Calculated properties

WC predicts that SnGe₂Si₃N₈ [Pm, no. 6] has a calculated band gap of 2.5 eV. r2SCAN+D3(BJ) gives the (010) surface of InGaN2 [Cm] (5.0 Å film) a calculated band gap of 0.9 eV. Measurements on In0.5Ga0.5N (alloy, wurtzite, P63mc) find a band gap of 1.75 eV (film, 295 K, optical absorption). LDA gives NbVN2 [P-6] a calculated band gap of 0.0 eV. HSEsol gives a sheet of WMoSe3Te [Pmn21] (2 layers) a calculated band gap of 1.4 eV.